First-principles data

According to r²SCAN, In$_2$Ga$_3$P$_4$As (Imm2, orthorhombic) has a formation energy of -0.43 eV atom⁻¹.
At the HSE06 level, a neutral Mg vacancy (site 1 of 3) in Mg3Cd3S4Te2 (Pm) (24-atom cell, from the pure elements) (remark: doubtful: it includes the strain energy of another functional's geometry) shows a defect formation enthalpy ΔH$_f$ of 5.32 eV.
At the r²SCAN level, Hf5ZrAlAs2 (Amm2) shows an average bond length from Hf to its 11 closest atoms of 3.053 Å.
At the PBEsol level, TiRh$_2$Ge (I4/mmm, tetragonal) shows an electronic density of states near the Fermi level (within about 0.4 eV) of 0.515 states/eV per atom, a Hill shear modulus of 76.17 GPa, a Young's modulus (Voigt–Reuss–Hill average) of 205.5 GPa, a Poisson's ratio (Hill) of 0.349, an isotropic aggregate V$_P$ of 5.799 km/s and a v$_t$ (polycrystal) of 2.792 km/s.
According to mTASK, V$_{\mathrm{S}}^{×}$ (site 4 of 6) in ordered Hg$_{0.5}$Zn$_{0.5}$S (Pm, monoclinic) (24 atoms/cell) has a computed widest gap in the density of states around E$_F$ of 2.115 eV and a computed energy separation between the highest filled and lowest empty states of 2.115 eV.
Experimentally, undoped ZnAs2 (P21/c) has a band gap of 0.92 eV. At the r2SCAN+D3(BJ)-ATM level, Al$_{\mathrm{Zn}}$ (site 1 of 2) in monoclinic ZnAs$_2$ (1/16 substitution) shows a computed widest gap in the density of states around E$_F$ of 0.552 eV and a computed energy separation between the highest filled and lowest empty states of 0.000 eV.
According to HSE06, a film with its surfaces parallel to the (100) planes of MgScHf (thickness of about 8 Å, with substitution of the outermost Mg by In) has a work function of 3.29 eV.
At the revTPSS level, the (001) face of pyrite-type GeN$_2$ (4.7 Å thick film) shows an ionization potential (IP) of 5.06 eV.
At the HSE06 level, Ni$_3$In$_2$ (P6$_3$/mmc, hexagonal) shows an electronic density of states near the Fermi level (within about 0.4 eV) of 0.293 states/eV per atom.
According to PBEsol, Hf$_2$PtS$_6$ (P$\bar{3}$m1, trigonal) has a computed widest gap in the density of states around E$_F$ of 0.691 eV and a computed energy separation between the highest filled and lowest empty states of 0.691 eV.
According to r²SCAN, the (100) surface of Hf2Co2Au (P4/mbm) (3.5 Å film) has a specific surface energy of 1.85 J m⁻².
According to HSEsol, V$_{\mathrm{Rh}}^{×}$ (9-fold site) in Ce$_4$Rh$_{12}$Si (Im$\bar{3}$m, cubic) (34 atoms/cell) has an electronic density of states near the Fermi level (within about 0.4 eV) of 0.610 states/eV per atom.
At the PBEsol level, La$_3$YCu$_4$S$_4$Te$_4$ (P1, triclinic) shows a conduction-band effective mass of 0.29 m_e.
At the PET-OMAD-S (machine-learned potential) level, Au$_4$Cu$_2$Zn$_3$ (C2/m, monoclinic) shows a formation energy of -0.17 eV atom⁻¹.
According to PBEsol, V$_{\mathrm{N}}^{×}$ (site 1 of 8) in Y$_4$Sc$_3$InN$_8$ (R3m, rhombohedral) (48 atoms per supercell, pure elements as reference) (remark: doubtful) has a defect formation enthalpy ΔH$_f$ of 1.89 eV.
At the r2SCAN+D3(BJ)-ATM level, a two-dimensional (2D) nanosheet of InSbS$_2$Se (P2$_1$/m, monoclinic) (number of layers: 1) shows a conduction band minimum below the vacuum level of 4.21 eV.
In the lab, undoped ZnGeP2 (chalcopyrite, I-42d) shows a band gap of 2.2 eV (0 K, direct). At the SOGGA level, Si$_{\mathrm{P}}$ in chalcopyrite ZnGeP$_2$ (1/16 substitution) shows a computed widest gap in the density of states around E$_F$ of 0.798 eV and a computed energy separation between the highest filled and lowest empty states of 0.000 eV.
At the PBEsol level, P$_{\mathrm{O}}$ (site 1 of 3) in Sr$_2$SnO$_4$ (P4$_2$/ncm, tetragonal) (1/16 substitution) shows a ΔE$_{sub}$ of 6.82 eV.
At the r²SCAN level, Ga$_{\mathrm{B}}$ in YB$_6$ (Pm$\bar{3}$m, cubic) (1/24 substitution) shows a ΔE$_{sub}$ of 3.44 eV.
At the r²SCAN level, Fe substituting for V in wolframite-type InVO4 (P2/c) (1 in 4) shows a unit-cell edge length a of 4.720 Å, a unit cell dimension b of 5.596 Å, a cell parameter along the c axis of 4.954 Å, an average distance from the impurity site to the 6 nearest atoms of 1.855 Å and a ΔV$_{atom}$/V$_{atom}$ of -0.812 %.
According to PBEsol, CsPbAs (R3m, rhombohedral) (remark: doubtful: it relaxed to a cell whose proportions differ from the given one's by over 8%) has a Debye temperature (elastic) of 140.4 K.
At the BEEF-vdW level, the (001) surface of BaAu2VSe4 (I222) (8.3 Å film) shows a net magnetic moment μ of 0.12 μB per atom.
According to r²SCAN, W$_4$Ni$_9$ (R$\bar{3}$m, rhombohedral) has a cell volume per atom of 11.9 Å³ per atom.
Measurements on RuSi (P213) find a band gap of 0.31 eV (activated resistivity). At the r2SCAN0 level, FeSi-type RuSi shows a computed widest gap in the density of states around E$_F$ of 1.689 eV and a computed energy separation between the highest filled and lowest empty states of 1.689 eV.
According to PBEsol, Au$_{\mathrm{Cu}}$ (next to 4 Ag, 4 Ni and 4 Sn) in Ni$_3$Ag$_7$Cu$_2$Sn$_4$ (Pm, monoclinic) (1/4 substitution) has an electronic density of states near the Fermi level (within about 0.4 eV) of 0.436 states/eV per atom.
At the HSE06 level, the (010) face of LiNd$_2$O$_3$H (Immm, orthorhombic) (3.6 Å thick film) shows a conduction band minimum below the vacuum level of 1.06 eV.
According to HSE06+D3, CaS$_2$O$_6$ (R3, rhombohedral) has a unit-cell edge length a of 5.610 Å, a cell parameter along the c axis of 17.03 Å, a ρ of 2.149 g cm⁻³, an average nearest-neighbor distance of 1.545 Å and a mean layer spacing of 5.677 Å.
According to HSE06, Ba$_{\mathrm{La}}$ in La$_2$BiS (R$\bar{3}$m, rhombohedral) (1/14 substitution) has a ΔE$_{sub}$ of 0.48 eV.
At the AM05 level, V$_{\mathrm{Pd}}^{×}$ in Sc$_4$CoPd$_2$Zn (R$\bar{3}$m, rhombohedral) (32 atoms/cell) shows an electronic density of states near the Fermi level (within about 0.4 eV) of 0.709 states/eV per atom.
At the r2SCAN+rVV10 level, ordered Zr$_{0.5}$Ti$_{0.5}$As (P6$_3$mc, hexagonal) shows an electronic density of states near the Fermi level (within about 0.4 eV) of 0.439 states/eV per atom.
According to PET-OMat-S (machine-learned potential), V$_{\mathrm{Fe}}^{×}$ (8-fold site) in GdFe$_5$ (P6/mmm, hexagonal) (36-atom host supercell, Fe-rich regime) has a defect formation enthalpy ΔH$_f$ of 1.90 eV.
When Mg (P63/mmc) is measured, the vacancy formation energy is 0.89 eV (single-vacancy assignment uncertain). At the PBEsol level, a neutral Mg vacancy in hcp Mg (P63/mmc) (36-atom cell, from the pure elements) (remark: doubtful) shows a defect formation enthalpy ΔH$_f$ of 0.88 eV.